Formation energy: theory against experiment

NpI3 (Cmcm). In the lab it is -120 kcal/mol, or -1.3 eV/atom (formation enthalpy, 298 K). Calculations give -1.425 eV/atom with r2SCAN+rVV10.

Ir3Si (I4/mcm). Experiment gives -36.7 kcal/mol, or -0.398 eV/atom (formation enthalpy, 298 K). Calculations give -0.351 eV/atom with SevenNet-l3i5 (machine-learned potential), -0.408 eV/atom with DFT (PBEsol), -0.406 eV/atom with PET-OMAD-S (machine-learned potential), -0.511 eV/atom with HSE06 hybrid DFT, -0.378 eV/atom with WC, -0.331 eV/atom with MS1, -0.372 eV/atom with BEEF-vdW and -0.396 eV/atom with r2SCAN meta-GGA.

β-GaS (P63/mmc). In the lab it is -194.1 kJ/mol, or -1.006 eV/atom (formation enthalpy, 298 K), -50 kcal/mol, or -1.08 eV/atom (formation enthalpy, 298 K), -46.4 kcal/mol, or -1.01 eV/atom (formation enthalpy, 298 K, combustion calorimetry) and -210 kJ/mol, or -1.09 eV/atom (formation enthalpy, 298 K, thermochemical tables). Calculations give -0.736 eV/atom with PET-OMAD-S+D3(BJ) (machine-learned potential), -0.777 eV/atom with PET-MAD (a learned potential that was trained on r2SCAN), at its own relaxed structure and not DFT's, -0.804 eV/atom with r2SCANh, -0.661 eV/atom with DFT (PBEsol), -0.726 eV/atom with DFT-LDA, -0.773 eV/atom with PBE0, -0.66 eV/atom with DFT (PBE) and -0.762 eV/atom with PET-OMATPES (a learned potential that was trained on r2SCAN), at its own relaxed structure and not DFT's.

stannite Cu2FeSnS4. In the lab it is -417.3 kJ/mol, or -0.5406 eV/atom (formation enthalpy, 298.15 K, calorimetry of reaction from binary sulfides). Calculations give -0.474 eV/atom with r2SCAN+rVV10, -0.356 eV/atom with SevenNet-0 (machine-learned potential), -0.476 eV/atom with r2SCAN meta-GGA, -0.341 eV/atom with MACE-MPA-0 (machine-learned potential), -0.337 eV/atom with DFT (PBE) and -0.459 eV/atom with DFT-LDA.

orthorhombic Ag2SO4 (Fddd). In the lab it is -715 kJ/mol, or -1.06 eV/atom (formation enthalpy, orthorhombic, 298 K), -716.4 kJ/mol, or -1.061 eV/atom (formation enthalpy, 298 K), -170.5 kcal/mol, or -1.056 eV/atom (formation enthalpy, 298 K) and -170.5 kcal/mol, or -1.0562 eV/atom (formation enthalpy, II, 298 K). Calculations give -0.835 eV/atom with DFT (PBE), -0.846 eV/atom with PBE+D3, -0.955 eV/atom with PBE0, -0.871 eV/atom with BEEF-vdW, -1.057 eV/atom with DFT-LDA, -0.881 eV/atom with DFT (PBEsol), -0.947 eV/atom with HSE06 hybrid DFT and -0.986 eV/atom with r2SCAN meta-GGA.

hexagonal Ni3Sn. Measurements give -97.3 kJ/mol, or -0.252 eV/atom (formation enthalpy, 298 K), -99.6 kJ/mol, or -0.258 eV/atom (formation enthalpy, LT, 298 K, nominal composition Ni0.74Sn0.26, tin solution calorimetry), -93.8 kJ/mol, or -0.243 eV/atom (formation enthalpy, LT, 298 K) and -24.6 kcal/mol, or -0.267 eV/atom (formation enthalpy, MgCd3 type, 298 K). Calculations give -0.145 eV/atom with DFT-LDA, -0.251 eV/atom with AM05, -0.224 eV/atom with DFT (PBEsol), -0.173 eV/atom with DFT (PBE), -0.127 eV/atom with r2SCAN meta-GGA, -0.16 eV/atom with OFR2, -0.158 eV/atom with HSE06 hybrid DFT and -0.155 eV/atom with r2SCAN+rVV10.

cotunnite (PbCl2). Experiment gives -359.4 kJ/mol, or -1.242 eV/atom (formation enthalpy, C23, 298.15 K) and -85.9 kcal/mol, or -1.24 eV/atom (formation enthalpy, single crystal, 298 K, emf). Calculations give -1.23 eV/atom with HSE06 hybrid DFT, -1.41 eV/atom with optB88-vdW, -1.356 eV/atom with r2SCAN+rVV10, corrected for spin-orbit coupling, -1.247 eV/atom with PBE0, -1.337 eV/atom with DFT-LDA, -1.202 eV/atom with DFT (PBEsol), -1.196 eV/atom with DFT (PBE) and -1.399 eV/atom with r2SCAN meta-GGA.

ZrS3 (P21/m). In the lab it is -619.8 kJ/mol, or -1.606 eV/atom (formation enthalpy, powder, assessed value from Chemical Thermodynamics of Zirconium). Calculations give -1.156 eV/atom with RPBE, -1.394 eV/atom with PBE0, -1.296 eV/atom with DFT (PBEsol), -1.384 eV/atom with HSE06 hybrid DFT, -1.333 eV/atom with optB86b-vdW, -1.441 eV/atom with r2SCAN+D3, -1.439 eV/atom with r2SCAN+rVV10 and -1.418 eV/atom with r2SCAN meta-GGA.

TeO2 (Pbca). Experiment gives -323 kJ/mol, or -1.12 eV/atom (formation enthalpy, orthorhombic), -77.1 kcal/mol, or -1.11 eV/atom (formation enthalpy, tellurite), -320.7 kJ/mol, or -1.108 eV/atom (formation enthalpy, powder, 298.15 K, acid-solution calorimetry in 5 N HCl) and -325.3 kJ/mol, or -1.1237 eV/atom (formation enthalpy, tellurite, orthorhombic, 298 K). Calculations give -0.92 eV/atom with HSE06+D3.

Ruddlesden–Popper Cs2CdCl4 (I4/mmm). Measurements give -1326 kJ/mol, or -1.963 eV/atom (formation enthalpy, powder, 298.1 K, solution calorimetry). Calculations give -1.969 eV/atom with PBE+D3(BJ), -1.681 eV/atom with SevenNet-l3i5 (machine-learned potential) and -1.686 eV/atom with DFT (PBE).

Cs2CO3 (P21/c). Measurements give -1139.7 kJ/mol, or -1.9687 eV/atom (formation enthalpy, 298 K). Calculations give -1.856 eV/atom with PET-OMATPES (a learned potential that was trained on r2SCAN), at its own relaxed structure and not DFT's, -1.625 eV/atom with RPBE, -2.015 eV/atom with DFT-LDA, -1.791 eV/atom with PBE0, -1.882 eV/atom with r2SCAN meta-GGA, -1.918 eV/atom with r2SCAN+D3, -1.814 eV/atom with DFT (PBEsol) and -1.78 eV/atom with BEEF-vdW.

fluorite CdF2 (Fm-3m). Experiment gives -700.4 kJ/mol, or -2.42 eV/atom (formation enthalpy, C1 (fluorite), 298.15 K) and -690 kJ/mol, or -2.38 eV/atom (formation enthalpy, 298 K). Calculations give -2.171 eV/atom with DFT (PBEsol), -2.179 eV/atom with DFT (PBE), -2.357 eV/atom with DFT-LDA, -2.414 eV/atom with optB88-vdW, -2.273 eV/atom with rev-vdW-DF2, -2.189 eV/atom with PBE+D3, -2.331 eV/atom with PBE0 and -2.495 eV/atom with r2SCAN meta-GGA.